Simulation summary

Fe5Ga3Si2 (iron gallium silicide) (space group Cmcm, No. 63) by r2SCAN => g(EF) 0.43 per eV per atom
Ca2Pd5Sb2 (calcium palladium antimonide) (space group P4/mmm, No. 123) by r2SCAN => calculated Eg (with SOC) 0.00 eV
RhBa4AsBr2 (space group P2/m, No. 10) by r2SCAN => r2SCAN-calculated gap in the absence of spin-orbit effects 1.12 eV
intermetallic MgHfIn2 (space group P4/mmm, No. 123) by r2SCAN => L* (CIELAB colour) 81, redness (a*) 1, colour coordinate b* -5, C* (CIELAB color) 5
MgZr8 (space group I4/mmm) by r2SCAN => imaginary part of the interband dielectric function at 3 eV 15, imaginary part of the interband dielectric function at 5 eV 6.4
intermetallic Pd5Pt4Ga4 (space group I4/m, No. 87) by r2SCAN => imaginary part of the interband dielectric function at 3 eV 11, imaginary part of the interband dielectric function at 5 eV 6.5
terbium iron garnet (Tb3Fe5O12) by r2SCAN+U => mean atomic volume 12.0 Å³ per atom [expt.: volume 12.02 Å³/atom (diffraction)]
CaTa4O11 (calcium tantalum oxide) (space group P6322, No. 182) by r2SCAN => average Bader volume of Ca 12.5 Å3, average Bader volume of Ta 8.9 Å3, average Bader volume of O 13.7 Å3
CuVS3 (copper vanadium sulfide) (space group Pnma, No. 62) by r2SCAN+SOC => VB spin splitting 0.00 meV, valence-band spin-splitting coefficient α 0.00 eV Å, conduction-band spin splitting Δc 0.00 meV, linear spin-splitting coefficient of the conduction band 0.00 eV Å
Nb3W (space group Fm-3m) by r2SCAN => modulus of elasticity in shear 37.2 GPa, Young's modulus 105 GPa, Poisson ratio 0.42, crystallographic density Dx 11.1 g/cm³, bulk modulus of elasticity 208 GPa, universal elastic anisotropy (AU) 1.8
intermetallic Mg5WRh6 (space group Immm, No. 71) by r2SCAN => imaginary part of the interband dielectric function at 0.5 eV 72, imaginary part of the interband dielectric function at 0.75 eV 35, imaginary part of the interband dielectric function at 1 eV 33, imaginary part of the interband dielectric function at 1.25 eV 30, imaginary part of the interband dielectric function at 1.5 eV 24, imaginary part of the interband dielectric function at 2 eV 24
intermetallic ErNiIn (space group P-62m, No. 189) by r2SCAN => Er 5d PDOS at EF (states/eV/Er atom) 0.97, Ni 3d PDOS at EF (states/eV/Ni atom) 0.53, In 5s PDOS at EF (states/eV/In atom) 0.027, In 5p PDOS at EF (states/eV/In atom) 0.75